In₅Sb₃Se₃ in Pmm2 / hybrid DFT (HSE06) / calculated band gap: 0.6 eV
Zr₄GaSnN₂ in P6̄m2 / hybrid DFT (HSE06) / calculated band gap: 0.0 eV
LaScNiCu in Amm2, in the unit cell of LaYNiCu / DFT (LDA) / calculated band gap: 0.0 eV
P₂Te₂S in R3̄m / r2SCAN+rVV10 / calculated band gap: 0.5 eV
InAl3P2Sb2 in Cm / DSH / calculated band gap: 1.4 eV
ilmenite-type ZnSnO₃ in R3̄ / WC / calculated band gap: 1.5 eV [measured: band gap 3.7 eV (powder, optical absorption)]
AuCu₂Al in Pmmm, in the unit cell of AuCu₂Zn / DFT (LDA) / calculated band gap: 0.0 eV
rutile SnO₂, +1.6% uniaxial strain parallel to [110] / DFT (r2SCAN) / calculated band gap: 1.7 eV [measured: unstrained SnO2 (tetragonal, P42/mnm): band gap 3.6 eV]
WCuAl in Fmmm / BLYP / calculated band gap: 0.0 eV
NiTe₂ in Pa3̄ / vdW-DF-cx / calculated band gap: 0.0 eV [measured: NiTe2 (P-3m1): band gap 0 eV (a metal, no gap)]
PbC₂O₄ in C2/c, in the unit cell of SnC₂O₄ / rVV10 / calculated band gap: 2.8 eV
Ga₂SeTe₂ in Imm2, biaxially strained by +2% in the (001) plane / hybrid DFT (HSE06) / calculated band gap: 1.8 eV [measured: unstrained Ga2SeTe2 (defect zincblende, vacancies without long-range order, F-43m): band gap 1.27 eV (optical transmission and reflectance)]